Q: What does evGW@r2SCAN give for Li2HgSnSeTe3 in Cm (+0.8% uniaxial strain along [010])?
A: The computed E_g (direct) is 1.575 eV.

Q: What does LDA give for HfVTa4Nb4 in P-1?
A: The mean density of states in a window of roughly ±0.4 eV centred on E_F is 1.407 states/eV per atom.

Task: estimate the HSE result for Cs2La2SSe3 in P3m1, #156.
Answer: computed electronic band gap 3.02 eV

Task: estimate the PET-OMat-S (machine-learned potential) result for TiZr2N in Immm.
Answer: V/N 16.9 A^3/atom

Q: What does MACE-MPA-0 (machine-learned potential) give for HfGaSe in P4/nmm, #129?
A: The C44 is 62.34 GPa and the isotropic Poisson ratio (VRH) is 0.267.

Task: estimate the GGA-PBEsol result for Al3PAsSb in P3m1.
Answer: frequency of the lowest Γ-point optical mode (negative values denote imaginary frequencies) 53.06 1/cm, lattice thermal conductivity (κ_xx + κ_yy + κ_zz)/3 at 300 K 26.57 W/m·K, κ_L perpendicular to c at 300 K 30.84 W/m·K, lattice thermal conductivity in the c direction at 300 K 18.04 W/m·K and average κ_L at 300 K (isotopically pure) 26.81 W/m·K

Q: What does r2SCAN+D3(BJ) give for Ba2Sr2CaO5 in Cm?
A: The V/N is 17.9 A^3/atom.

Task: estimate the MACE-MPA-0 (machine-learned potential) result for Ru5Cu3 in Amm2, #38.
Answer: formation energy per atom 0.27 eV per atom

Task: estimate the HSE06+BSE result for Cd3WN4 in I-42m, #121.
Answer: lowest direct exciton binding energy 0.281 eV and photon energy of the first optically allowed exciton resonance 2.524 eV

Task: estimate the HSE result for CuNiAgIn2 in Cm, #8.
Answer: V/N 17.7 A^3/atom

Task: estimate the GGA-PBEsol result for Ca2MgTe2S in Immm, #71 (remark: doubtful).
Answer: CBM effective mass 0.41 m0

Q: What does GGA-PBEsol give for ordered Na0.5Li0.5O in P6_3/mmc, #194?
A: The formation energy per atom is -1.30 eV per atom.

Q: What does GGA-PBEsol give for Na2CdGeSeS3 in Cm, #8?
A: The CBM effective mass is 0.47 m0.

Q: What does GGA-PBEsol give for Ga2Al5As4Sb3 in R3m, #160?
A: The formation energy per atom is -0.25 eV per atom.

Q: What does r²SCAN give for stannite-type CZTSe (remark: doubtful)?
A: The lattice thermal conductivity (κ_xx + κ_yy + κ_zz)/3 at 300 K is 6.921 W/m·K, the κ_L perpendicular to c at 300 K is 7.114 W/m·K, the lattice thermal conductivity in the c direction at 300 K is 6.537 W/m·K and the average κ_L at 300 K (isotopically pure) is 6.998 W/m·K.
Experimentally, it has a thermal conductivity of 3.2 W/(m K) (stannite, 298 K).

Task: estimate the HSE result for ordered CdSe0.6Te0.4 in R3m, #160 (uniaxial strain ∥ [0001]: +1.5%, transverse dimensions constant).
Answer: computed electronic band gap 0.92 eV
As measured, CdSe0.6Te0.4 (hexagonal, P63mc) has a band gap of 1.55 eV (film, optical absorption).